Computed values

formula  space group  system  functional  remark  result  lab value
Cu4Ca2Te3Se  Cm  -  MVS  -  computed direct gap Eg,dir 1.544 eV  -
BaLi4Sb2  R-3m  -  PET-OMAD-S (machine-learned potential)  -  VRH shear modulus G 22.31 GPa; Young's modulus (Voigt–Reuss–Hill average) 53.81 GPa; c11 70.01 GPa; c12 14.85 GPa; c13 10.39 GPa; c33 64.08 GPa  -
Li4NCl  R-3m  (0001)-plane biaxial strain: +1%  GLLB-SC  doubtful  reciprocal of the direction-averaged inverse hole effective mass 1.233 m_e  -
chalcopyrite GaCuTe2  -  +1% uniaxial strain parallel to [100]  HISS+SOC  -  cell volume per atom 27.4 Å³/atom  -
Sn2GeSi  C2  +2.4% uniaxial strain along [100]  r²SCAN  -  cell volume per atom 28.0 Å³/atom  -
InAu5Sb  P4/mmm  -  WC  -  formation energy 0.02 eV per atom  -
Si4GeSn3  Cmm2  +4.5% biaxial strain in the (001) plane, other dimensions held  PET-MAD-S 1.6 (machine-learned potential)  -  strain-induced change in total energy 42.06 meV atom⁻¹; mean in-plane stress σ∥ (positive = tensile) 5.338 GPa  -
Pt2Mo-type Ni2V  Immm  +1% uniaxial strain parallel to [001]  PET-OMAD-S (machine-learned potential)  -  cell volume per atom 11.0 Å³/atom  unstrained Ni2V (Immm): volume 11.57 Å³/atom (diffraction)
Sc2InN  R-3m  -  HSE  -  c13 47.36 GPa; c33 223.4 GPa; c44 69.92 GPa; Hill-averaged Poisson ratio 0.216; polycrystalline longitudinal sound velocity 6.324 km s⁻¹; transverse elastic wave velocity in the polycrystal 3.807 km s⁻¹  -
tetragonal zircon VBiO4  -  +1.6% strain along [100], no Poisson relaxation  r²SCAN  -  computed direct gap Eg,dir 2.961 eV  -
Sr3CaBr8  I4/mmm  -  WC  -  cell volume per atom 31.3 Å³/atom  -
Pt6VTa  Cmmm  (001)-plane biaxial strain: +0.8%  r²SCAN  -  electronic DOS in a window of about ±0.2 eV centered on the Fermi energy 0.564 states/eV per atom; spin polarisation near the Fermi level 29.31 %; largest local spin magnetic moment μ_spin 1.548 μ_B; strain-induced change in total energy 3.077 meV atom⁻¹; mean in-plane stress σ∥ (positive = tensile) 3.987 GPa  -
BaSrCu4O4  I-4m2  -  PET-OMAD-S (machine-learned potential)  -  bulk modulus 75 GPa  -
ZrMoS4  Pm  -  r2SCAN+D3(BJ)  without LO-TO splitting  highest Γ-point phonon frequency 391 cm^-1  -
AlV5  Cmmm  -  WC  -  electronic DOS in a window of about ±0.2 eV centered on the Fermi energy 1.009 states/eV per atom  -
AgIn3La2S8  Imm2  -  r²SCAN  -  reciprocal of the direction-averaged inverse hole effective mass 1.102 m_e; maximum zone-centre phonon frequency ω_max of the modelled cell 329.3 cm^-1; energy relative to the composition-weighted average of La5AgS8 and In5AgS8 in their F-43m forms 66.80 meV atom⁻¹  -
Cu3In4  R-3m  -  MACE-MPA-0 (machine-learned potential)  without LO-TO splitting  highest Γ-point phonon frequency 133 cm^-1  -
Zn3Mg2S4Se  R3m  -  GGA-PBEsol  doubtful  average lattice thermal conductivity at room temperature 11.19 W/(m·K); lattice thermal conductivity parallel to c (300 K) 5.818 W/(m·K); directionally averaged lattice thermal conductivity at room temperature without isotope scattering 11.72 W/(m·K)  -
Pd3CaGe  P4mm  -  PET-OMat-S (machine-learned potential)  -  lowest zone-center optical phonon frequency (negative if imaginary) 85.75 cm^-1  -
CaSiF6  Fm-3m  -  AM05  doubtful  reciprocal of the direction-averaged inverse hole effective mass 4.860 m_e  -
InHg2AgS4  I-42m  +3% uniaxial strain parallel to [001]  r²SCAN  -  lowest zone-center optical phonon frequency (negative if imaginary) 25.59 cm^-1  -
Bi6In3CaSr2  C2/m  -  r²SCAN  -  lowest zone-center optical phonon frequency (negative if imaginary) 15.16 cm^-1  -
Zn2HgCdSe4  P3m1  +4.5% [11-20]/[1-100] shear strain  HLE17  -  computed band gap 0.89 eV  -
Ga2B6N5P3  P3m1  -  PET-OMat-S (machine-learned potential)  -  VRH shear modulus G 104.3 GPa; Young's modulus (Voigt–Reuss–Hill average) 265.4 GPa; c11 318.5 GPa; c12 138.3 GPa; c13 77.78 GPa; c33 545.2 GPa  -
SnKFI2  P2_1/m  -  HSE06+D3(BJ)  -  computed direct gap Eg,dir 3.256 eV; reciprocal of the direction-averaged inverse hole effective mass 0.835 m_e; VRH shear modulus G 10.96 GPa; Young's modulus (Voigt–Reuss–Hill average) 27.20 GPa; Hill-averaged Poisson ratio 0.241  -
V2CGe  R-3m  -  GGA-PBEsol  -  electronic DOS in a window of about ±0.2 eV centered on the Fermi energy 0.925 states/eV per atom; average vF 3.298 10⁵ m/s; direction-averaged ωp 5.411 eV; ħω_p,ab 5.513 eV; ħω_p,c 5.200 eV; orientation-averaged ρλ product 6.855 10⁻¹⁶ Ω m²  -
Ag3ScMgCa  I4/mmm  -  GGA-PBEsol  -  formation energy -0.26 eV per atom  -
CrAs2  P-6m2  -  WC  -  cell volume per atom 16.9 Å³/atom  -
MgCo3Al2  P4/mmm  -  SCAN  -  formation energy -0.40 eV per atom  -
YCuAu4  R3m  -  GGA-PBEsol  without LO-TO splitting  highest Γ-point phonon frequency 260 cm^-1  -
Al4CoRu2  R-3m  -1% uniaxial strain parallel to [11-20]  r²SCAN  -  lowest zone-center optical phonon frequency (negative if imaginary) 110.2 cm^-1  -
Mg3SrO4  Cmmm  -  GGA-PBEsol  -  formation energy -2.62 eV per atom  -